Simulation summary

When the (110) surface of Be3ZnO4 [Amm2] (6.4 Å film) is calculated with PBE (remark: doubtful: it includes the strain energy of another functional's geometry), the surface energy is 1.51 J/m2.
When intermetallic NbRh [P4/mmm, #123] is calculated with PET-OMat-S (machine-learned potential), the volume is 16.0 Å³/atom. Measurements on it find a volume of 15.38 Å³/atom (diffraction).